{"formula": "GaLiO4Zn2", "sg": "I-42m, no. 121", "xc": "v2-sregTM", "electron effective mass m* [m0]": 0.28}
{"formula": "Ir4SrY", "sg": "F-43m, no. 216", "xc": "PET-MAD-S 1.6 (machine-learned potential)", "remark": "without LO-TO splitting", "highest optical phonon frequency at Γ [1/cm]": 188}
{"formula": "Cu2Y3Zn", "sg": "P4/mmm, no. 123", "xc": "PET-MAD-S 1.6 (machine-learned potential)", "V/N [A^3/atom]": 21.4}
{"formula": "post-perovskite CaO3Pt", "observed": "a = 3.126, b = 9.92, c = 7.351 Å (diffraction, on the paper's own axes)", "xc": "HSE06", "cell length a [Å]": 3.120, "length of lattice vector b [Å]": 9.941, "lattice parameter c [Å]": 7.316, "D_calc [g cm⁻³]": 8.289, "average nearest-neighbour interatomic distance [Å]": 2.069, "mean bond length at the Ca site for 8-fold coordination [Å]": 2.436}
{"formula": "carbon dioxide", "sg": "R-3m, no. 166", "case": "at a pressure of 3 GPa", "observed": "CO2 (Pa-3) at ambient pressure: volume 14.82 Å³/atom (150 K, diffraction)", "xc": "HSE06+D3", "V/N [A^3/atom]": 12.4}
{"formula": "Na2CdSiSe2Te2", "sg": "C2", "case": "on the lattice of Ag2CdSiSe2Te2", "xc": "PBEsol", "average nearest-neighbour interatomic distance [Å]": 2.477, "average Na-site bond length (4 nearest neighbors) [Å]": 2.814}
{"formula": "AlCLa3", "sg": "Pm-3m, no. 221", "xc": "LDA (VWN)", "N(E) within ~0.4 eV of E_F [states/eV per atom]": 0.854}
{"formula": "GaMoNi", "sg": "Imma, no. 74", "xc": "LDA", "remark": "doubtful: it includes the strain energy of another functional's geometry", "E_form [eV/atom]": -0.26}
{"formula": "CrNb3Ru4", "sg": "Im-3m, no. 229", "xc": "PET-OMat-S (machine-learned potential)", "lowest zone-center optical phonon frequency (negative if imaginary) [1/cm]": -57.99}
{"formula": "ordered Zn0.25Cd0.75S0.25Se0.5Te0.25", "sg": "Cm, no. 8", "case": "+3% axial strain in the [010] direction", "xc": "Stillinger-Weber (force field)", "strain energy [meV atom⁻¹]": 5.270, "applied uniaxial stress (σ > 0 for tension) [GPa]": 2.084}
{"formula": "BiFTe", "sg": "P6_3mc, no. 186", "case": "(0001) plane strained biaxially by +1%", "xc": "PBEsol", "lowest zone-center optical phonon frequency (negative if imaginary) [1/cm]": 11.56, "orientationally averaged electronic relative permittivity ε_r,∞": 9.614, "direction-averaged n(0)": 3.101}
{"formula": "4H-silicon carbide", "case": "(0001) plane strained biaxially by -3.6%", "observed": "SiC (4H, P63mc): electron mobility 400 cm²/(V s) (1e+18 carriers per cm³, approximate value), hole mobility 0.012 m²/(V s), or 120 cm²/(V s) (300 K, undoped)", "xc": "PBEsol on HSE06 bands + spin-orbit coupling", "electron mobility (directional average, 300 K) [cm²/Vs]": 1378, "out-of-plane electron mobility at room temperature under in-plane strain [cm²/Vs]": 1653, "μ_h (300 K, directional average) [cm²/Vs]": 133.6, "average hole mobility in the strained plane at room temperature [cm²/Vs]": 148.8, "component of the hole mobility tensor normal to the strained plane at room temperature [cm²/Vs]": 103.2}
{"formula": "NNbTa", "sg": "P4/nmm, no. 129", "xc": "PET-OMAD-S (machine-learned potential)", "K_0 [GPa]": 231}
{"formula": "KNaLiVTe4", "sg": "I-4", "xc": "PBEsol", "calculated E_g^dir [eV]": 0.335}
{"formula": "AlB6N4P3", "sg": "R3m, no. 160", "xc": "MACE-MPA-0 (machine-learned potential)", "lowest zone-center optical phonon frequency (negative if imaginary) [1/cm]": 87.93}
{"formula": "AlNZr6", "sg": "R-3, no. 148", "xc": "LDA", "N(E) within ~0.2 eV of E_F [states/eV per atom]": 0.937}